Calculated properties

| compound | space group | case | functional | remark | result | measured |
|---|---|---|---|---|---|---|
| NaCaLaH$_6$ | P3 | - | HSE | - | calculated smallest direct gap 4.514 eV | - |
| SnSi$_3$O$_8$ | Pmmm | lattice parameters set to GeSi$_3$O$_8$ values | HSE | - | calculated smallest direct gap 6.394 eV | - |
| K$_3$LuBr$_6$ | C2/m | - | RS-DDH | - | calculated smallest direct gap 7.159 eV | - |
| Cs2Rb2OIBr | I4mm | - | GW (G₀W₀@PBEsol) | - | calculated smallest direct gap 2.538 eV | - |
| scrutinyite (lead(IV) oxide) | - | uniaxial strain ε = -1% along [100] | HSE | - | calculated smallest direct gap 0.353 eV; energy relative to the unstrained cell 0.406 meV/atom; uniaxial stress, positive in tension -0.983 GPa | - |
| CsCuC$_2$ | P4$_2$/mmc | - | LDA | - | calculated smallest direct gap 1.388 eV | - |
| gallium(II) selenide | Pnnm | - | HSE | - | calculated smallest direct gap 2.243 eV | GaSe (phase not stated): smallest direct gap 2.02 eV (single crystal, 298 K) |
| Cs3Li3P2 | R-3m | - | DD-r2SCANH | - | calculated smallest direct gap 2.995 eV | - |
| gallium monosulfide | R-3m | - | HSE06+D3(BJ) | - | calculated smallest direct gap 2.623 eV | GaS (3-layer polytype, R-3m): band gap 2.55 eV (film, room-temperature photoluminescence) |
| HfZrO4 | Pmn21 | - | GGA-PBEsol | - | calculated smallest direct gap 3.000 eV | - |
| alpha-Bi$_2$SeO$_5$ | Aem2 | +0.8% biaxial strain parallel to (100) | RS-DDH | - | calculated smallest direct gap 4.558 eV | - |
| KGeAs | R3m | - | PBEsol+D3(BJ) | - | calculated smallest direct gap 0.418 eV | - |
| vanadium(V) fluoride | P4/n | under 6 GPa pressure | GW (G₀W₀@PBEsol) | - | calculated smallest direct gap 7.083 eV | - |
| CaC2-type barium dioxide | - | -4.5% biaxial strain parallel to (110), zero out-of-plane strain | GW (G₀W₀@HSE06) | - | calculated smallest direct gap 4.290 eV | - |
| Li$_2$SnI$_6$ | R-3 | - | LDA | - | calculated smallest direct gap 1.063 eV | - |
| disilver trioxide | Fdd2 | -2% biaxial strain parallel to (100) | optB88-vdW | doubtful: it relaxed to a cell whose proportions differ from the given one's by over 8% | calculated smallest direct gap 0.462 eV | - |